Calculated properties

## InBPAs (P-4m2)
GGA-PBE results
E_f: 0.12 eV atom⁻¹

## ordered Sn0.0625Si0.25Ge0.6875 (Pm, No. 6), under biaxial strain of +2% in the (010) plane, other dimensions fixed
MACE-MPA-0 (machine-learned potential) results
elastic strain energy: 9.806 meV/atom
average in-plane stress (σxx + σyy)/2 (tensile > 0): 3.186 GPa

## Al2N7Sc5 (C2/m, No. 12)
LAK results
remark: doubtful: it includes the strain energy of another functional's geometry
E_f: -1.77 eV atom⁻¹

## Ba2MoO6Zr (Fm-3m, No. 225), under uniaxial strain of -3.6% in the [111] direction
GGA-PBEsol results
V/N: 13.6 A^3/atom

## ordered AlAs0.5Sb0.5 (P3m1, No. 156)
r²SCAN+D3(BJ)-ATM results
directionally averaged hole effective mass (harmonic mean): 0.272 m_e
VRH shear modulus G: 37.69 GPa
aggregate Young's modulus Y (VRH): 94.87 GPa
C11: 121.3 GPa
C12: 39.35 GPa

## AuNiPdSn (P3m1, No. 156), under biaxial strain of -3% in the (11-20) plane, other dimensions fixed
PET-OMat-S (machine-learned potential) results
elastic strain energy: 26.16 meV/atom
average in-plane stress (σxx + σyy)/2 (tensile > 0): -8.231 GPa

## RhTe2 (Pnnm)
PET-OMat-S (machine-learned potential) results
V/N: 24.4 A^3/atom
experiment: RhTe2 (Pa-3): volume = 22.27 Å³/atom (diffraction)

## 2H-S2Sn (P-3m1, No. 164), sheared by +1.5% between the [11-20] and [1-100] axes
PBE+D3(BJ) results
remark: without LO-TO splitting
highest Γ-point phonon frequency: 335 cm-1
experiment: unstrained S2Sn (P-3m1): highest zone-centre phonon = 339 cm⁻¹ (single crystal, room-temperature far-infrared reflectivity)

## B7InN8 (Cmm2, No. 35), under 4 GPa pressure
rev-vdW-DF2 results
lattice parameter a: 5.318 Å
cell length b: 11.91 Å
lattice parameter c: 4.572 Å
crystallographic density Dx: 3.468 g/cm3
mean NN distance: 1.491 Å
smallest first-neighbour distance of boron: 1.369 Å

## HfS2Se2Ti, two-dimensional (2D) nanosheet, uniaxial ε = +0.5% along the shortest lattice translation
PW91 results
electron affinity χ: 5.45 eV

## BInN2 (P3m1, No. 156)
rSCAN results
directionally averaged hole effective mass (harmonic mean): 0.428 m_e

## α-quartz GeO2 (P3221, No. 154), under uniaxial strain of -0.75% in the [1-100] direction
GGA-PBEsol results
lattice parameter a: 4.962 Å
lattice parameter c: 5.698 Å
crystallographic density Dx: 4.269 g/cm3
mean NN distance: 1.752 Å
smallest first-neighbour distance of germanium: 1.751 Å
longest Ge bond length in the first coordination shell: 1.758 Å
experiment: unstrained GeO2 (hexagonal, α-quartz type, P3121): density = 4.228 g/cm³; unstrained GeO2 (α-quartz type, P3221): a = 4.984, c = 5.648 Å

## MoS2Te2W (P3m1, No. 156), (0001) plane strained biaxially by -1%
PBE+D3(BJ) results
lattice parameter a: 3.280 Å
lattice parameter c: 25.93 Å
crystallographic density Dx: 8.237 g/cm3
mean NN distance: 2.536 Å
smallest first-neighbour distance of sulfur: 2.409 Å
longest S bond length in the first coordination shell: 2.434 Å

## IO2PTh2 (P4mm, No. 99)
GGA-PBEsol results
bulk elastic modulus: 49 GPa

## W2Se3S, sheet
PET-OMAD-S (machine-learned potential) results
remark: without LO-TO splitting
highest Γ-point phonon frequency: 390 cm-1

## PdCo (P3m1)
GGA-PBE results
net magnetization: 1.06 μB/atom
experiment: PdCo (Fm-3m): saturation moment per atom = 1.16 μB (extrapolated to 0 K and infinite field, magnetic induction)

## CoMo2NiP2 (P-62m, No. 189)
GGA-PBE results
lattice parameter a: 5.808 Å
lattice parameter c: 7.563 Å
crystallographic density Dx: 8.376 g/cm3
mean NN distance: 2.284 Å
smallest first-neighbour distance of cobalt: 2.191 Å
longest Co bond length in the first coordination shell: 2.816 Å

## fcc Pt
PW91 results
density of electronic states g(E) within roughly 0.2 eV on either side of the Fermi level: 1.824 states/eV per atom
average Fermi velocity: 4.184 10⁵ m/s

## SrS (Fm-3m), on the lattice of CaS
GGA-PBEsol results
orientationally averaged electronic relative permittivity εr,∞: 5.506
orientationally averaged refractive index in the long-wavelength limit: 2.346
extraordinary minus ordinary refractive index: 0.000
experiment: unstrained SrS (B1, Fm-3m): refractive index = 2.107 (at 589 nm); unstrained SrS (rock-salt, Fm-3m): electronic permittivity = 4.36

## PtW (P4/mmm, No. 123), under uniaxial strain of -3% in the [110] direction
GGA-PBE results
V/N: 15.5 A^3/atom

## Ta2Mo4CN5 (P3m1)
PET-OMat-S (machine-learned potential) results
V/N: 10.4 A^3/atom

## NbSSe (P-3m1)
GFN1-xTB (tight binding) results
remark: doubtful: it relaxed to a cell whose proportions differ from the given one's by over 8%
density of electronic states g(E) within roughly 0.2 eV on either side of the Fermi level: 1.443 states/eV per atom

## AlGaIn2N4 (Pc, No. 7), under biaxial strain of +1.6% in the (001) plane, other dimensions fixed
GGA-PBE results
calculated bandgap: 0.59 eV

## spinel Co2O4Si
AM05+U results
remark: doubtful: the average over energy may be far from the value at the Fermi level itself, and can even change the other way
density of electronic states g(E) within roughly 0.4 eV on either side of the Fermi level: 0.601 states/eV per atom